Task: estimate the r2SCAN+rVV10 result for SrZr(BO<sub>3</sub>)<sub>2</sub> [R-3, #148].
Answer: V/N 12 A^3/atom

Experiment gives Ga(IO3)3 (P63) a band gap of 3.94 eV (powder, optical measurement).
Q: What does DD-r2SCANH with spin-orbit coupling give for Ga(IO<sub>3</sub>)<sub>3</sub> [P6<sub>3</sub>, #173]?
A: The calculated energy gap is 6.0 eV.

Q: What does r2SCAN+rVV10 give for B<sub>2</sub>Se<sub>3</sub> [Pnma, #62]?
A: The E<sub>f</sub> is -0.1 eV per atom.

Task: estimate the PBE result for Hf<sub>2</sub>PdCu [Amm2, #38].
Answer: bulk modulus B<sub>0</sub> 138 GPa